Calculated properties

We ran PET-OMAD-S (machine-learned potential) on As2 Mg2 Sr1 (P-3m1) (remark: without LO-TO splitting) and found that its highest zone-center phonon is 263 cm-1. We ran DFT-PBEsol on N3 Ta2 W1 (P-62m) (remark: without LO-TO splitting) and found that its highest zone-center phonon is 676 cm-1. We ran DFT-PBEsol on N1 Ti1 W1 (R3m) (remark: without LO-TO splitting) and found that its highest zone-center phonon is 615 cm-1. When Au1 Pd1 Sb1 Si1 (P3m1) is calculated with PET-OMAD-S (machine-learned potential) (remark: without LO-TO splitting), the highest zone-center phonon is 217 cm-1. We ran DFT-PBEsol on ordered Mg0.5Cd0.5S (P-4m2) (remark: without LO-TO splitting) and found that its highest zone-center phonon is 341 cm-1. We ran DFT-PBE on ordered Cd0.5Hg0.5S0.5Se0.5 (P3m1) (remark: without LO-TO splitting) and found that its highest zone-center phonon is 240 cm-1. When shandite (Ni3Pb2S2) is calculated with PET-OMAD-S (machine-learned potential) (remark: without LO-TO splitting), the highest zone-center phonon is 369 cm-1. We ran DFT-PBEsol on quartz (silica) (P3121) (remark: without LO-TO splitting) and found that its highest zone-center phonon is 1140 cm-1. As measured, it has a highest zone-centre phonon of 1157 cm⁻¹ (1.5 K, infrared reflectivity fit). When Au1 Pt1 (R-3m) is calculated with DFT-PBE (remark: without LO-TO splitting), the highest zone-center phonon is 165 cm-1. When gold(I) sulfide (Pn-3m) (under 2 GPa pressure) is calculated with DFT-PBEsol (remark: without LO-TO splitting), the highest zone-center phonon is 424 cm-1. We ran DFT-PBEsol on ordered Hg0.5Zn0.5S0.5Se0.5 (R3m) (remark: without LO-TO splitting) and found that its highest zone-center phonon is 271 cm-1. When Ga3 N1 P2 (I-4m2) ((001) biaxial strain, ε = +0.75%) is calculated with DFT-PBEsol (remark: without LO-TO splitting), the highest zone-center phonon is 472 cm-1.